Calculated properties

ordered Al2.5In0.5GaNAs3 (Pm, #6); PET-MAD-S 1.6 (machine-learned potential); Hill shear modulus: 48.42 GPa; E_Hill: 121.1 GPa; Voigt-Reuss-Hill Poisson ratio ν_VRH: 0.250; longitudinal wave speed c_L in a polycrystal: 5.632 km s⁻¹; aggregate shear-wave velocity V_S: 3.250 km s⁻¹; θ_D from elastic constants: 398.3 K
CdCu5O6 (Cm, #8); DFT (LDA); mean bond length between the Cu site and its 4 nearest neighbours: 1.918 Å
ordered PbHf0.5Zr0.5O3 (I4mm, #107), (110)-plane biaxial strain: -1%; DFT-r2SCAN; out-of-plane strain ε_⊥ for the (110) orientation: 0.655 %
PbZrO2Br2 (P4mm); r²SCAN+rVV10 (remark: doubtful); hole effective mass m_h* harmonically averaged over directions: 1.003 m₀
In3Al3N5P (P3m1, #156), (0001)-plane biaxial strain: +1.5%; r²SCAN+rVV10; average volume per atom: 14.6 Å3/atom
Na6BiSbO8 (P2); MACE-MPA-0 (machine-learned potential); formation energy: -1.65 eV/atom
AuO2F6 (P-1, #2), pressure: 4 GPa; r²SCAN+D3(BJ); average volume per atom: 11.2 Å3/atom [experiment: AuO2F6 (P-1) at ambient pressure: volume 13.27 Å³/atom (diffraction)]
WMoSe2Te2 (P3m1), at 0.5 GPa; PBE+D3(BJ); electron effective mass m*: 0.45 m₀
V2S5 (Cmmm); DFT-PBEsol; calculated VBM–CBM gap: 0.00 eV
MgFeO3 (R-3), -2% biaxial strain in the (0001) plane; DFT-PBE; magnetization M: 0.40 Bohr magnetons per atom
m-zirconium(IV) oxide, +2% axial strain in the [010] direction; HSE06@PBE; calculated direct band gap: 5.688 eV [experiment: unstrained ZrO2 (monoclinic, P21/c): smallest direct gap 5.3 eV (electron energy loss spectroscopy)]
Hg2CrO4 (C2/c, #15); r²SCAN+rVV10; mean bond length between the Cr site and its 4 nearest neighbours: 1.665 Å
PbSrTi2O6 (Amm2, #38); DFT-PBEsol (remark: doubtful: it includes the strain energy of another functional's geometry); formation energy: -2.78 eV/atom
Ti3Nb (Pm-3m, #221); DFT-PBE; average volume per atom: 17.6 Å3/atom
Ba3Cd2As4 (C2/m, #12), (100)-plane biaxial strain: +0.5%; DFT-PBE; length of lattice vector a: 17.23 Å; b-axis lattice constant: 4.669 Å; unit-cell parameter c: 7.440 Å; crystal density: 5.614 g cm⁻³; ⟨d_NN⟩: 2.927 Å; minimum distance from Ba to its nearest neighbors: 3.298 Å [experiment: Ba3Cd2As4 (C2/m): a = 17.089, b = 4.608, c = 7.304 Å (single crystal, 296 K, single-crystal X-ray diffraction, on the paper's own axes)]
Ni3Cu3Sn2 (R3m, #160), pressure: 6 GPa; DFT-PBEsol; average volume per atom: 12.6 Å3/atom
elemental sulfur (P3121, #152); DFT-PBE (remark: doubtful: it relaxed to a cell whose proportions differ from the given one's by over 8%); average volume per atom: 28.3 Å3/atom [experiment: S (Fddd): volume 25.76 Å³/atom (298 K, diffraction)]
W4S3Se4Te (Cm), -1.6% uniaxial strain along [010]; GFN1-xTB (tight binding); hole effective mass m_h* harmonically averaged over directions: 1.290 m₀; strain energy per atom: 2.965 meV atom⁻¹; longitudinal stress in uniaxial tension (+) or compression (−): -3.351 GPa
Cu3Au-type TiPt3; DFT-PBE; K_0: 236 GPa
WN (F-43m); WC (remark: doubtful: it includes the strain energy of another functional's geometry); total energy per atom referenced to the wurtzite (B4) structure: 290.2 meV atom⁻¹
InSc3O6 (Cm), +3.6% biaxial strain in the (010) plane; DFT-PBE; longest center-to-vertex distance in the O coordination polyhedron: 2.444 Å; out-of-plane strain ε_⊥ for the (010) orientation: -1.889 %
rock-salt caesium hydride; DFT-r2SCAN (remark: without LO-TO splitting); maximum zone-center phonon frequency (no LO-TO splitting): 402 1/cm
β-gallium monoselenide, (0001)-plane biaxial strain: +0.8%; DFT (LDA); calculated VBM–CBM gap: 0.44 eV [experiment: unstrained GaSe (P63/mmc): band gap 2.0 eV]
ZrTiO4 (Cmmm), +3.6% biaxial strain in the (001) plane; PET-MAD-S 1.6 (machine-learned potential); strain energy per atom: 31.13 meV atom⁻¹; average in-plane normal stress (+ tensile, − compressive): 11.19 GPa